In5GaP3As3 (Pmm2); r2SCAN; calculated widest gap near the Fermi level 0.545 eV; calculated gap between filled and empty levels 0.545 eV
ZnInNO (Pmc21, no. 26); HSE06; calculated widest gap near the Fermi level 1.101 eV; calculated gap between filled and empty levels 1.101 eV
wolframite-type magnesium tungsten oxide, W-site Ir, on 1 of 8 sublattice sites; HSEsol; calculated widest gap near the Fermi level 2.308 eV; calculated gap between filled and empty levels 2.308 eV; net spin moment of the cell 3 μB; vs expt.: undoped MgWO4 (P2/c): band gap 4.95 eV (77 K, excitation threshold of thermally stimulated luminescence)
FrZnAs (P63/mmc, no. 194), neutral interstitial Li atom, 24-atom simulation cell; HSE06; calculated widest gap near the Fermi level 0.206 eV; calculated gap between filled and empty levels 0.000 eV
tetragonal scheelite BVO, vanadium-site Ni, on 1 of 4 sublattice sites; r2SCAN; calculated widest gap near the Fermi level 0.645 eV; calculated gap between filled and empty levels 0.000 eV
delafossite cuprous aluminate (R-3m, no. 166), Al-site Pt, on 1 of 16 sublattice sites; HSE06 (remark: doubtful); calculated widest gap near the Fermi level 1.352 eV
Sn2GeSi3N8 (C2/m), Al substituting for Si (6-fold site), 1 in 6; HSE06; calculated widest gap near the Fermi level 1.935 eV; calculated gap between filled and empty levels 0.000 eV; net spin moment of the cell 0.938 μB; largest spin moment on one atom 0.148 μB
BaSrGeSe4 (P21/m, no. 11), Ge-site Bi, on 1 of 4 sublattice sites; DD-RSH-CAM; calculated widest gap near the Fermi level 1.179 eV; calculated gap between filled and empty levels 1.079 eV; net spin moment of the cell 1 μB; largest spin moment on one atom 0.227 μB
HgZn2Te3 (Cm, no. 8); HSE06; calculated widest gap near the Fermi level 1.304 eV; calculated gap between filled and empty levels 1.304 eV
BaLa2ZnO5 (I4/mcm, no. 140), Ba-site Sr, on 1 of 4 sublattice sites; GW (G₀W₀@PBEsol); calculated widest gap near the Fermi level 4.955 eV; calculated gap between filled and empty levels 4.955 eV; vs expt.: BaLa2ZnO5 (I4/mcm): optical gap 4.7 eV (roughly, from a Tauc plot for an indirect gap, at an unstated temperature, by diffuse reflectance, on a powder)
chalcopyrite silver aluminium selenide, Al-site Na, on 1 of 8 sublattice sites; HSE06; calculated widest gap near the Fermi level 2.190 eV; calculated gap between filled and empty levels 0.000 eV; vs expt.: undoped AgAlSe2 (I-42d): band gap 2.55 eV
Sn4GeSi3 (Amm2), neutral Ge-on-Si antisite (next to 2 Si and 2 Sn), 32-atom cell; r²SCAN+D3(BJ)-ATM; calculated widest gap near the Fermi level 0.250 eV; calculated gap between filled and empty levels 0.250 eV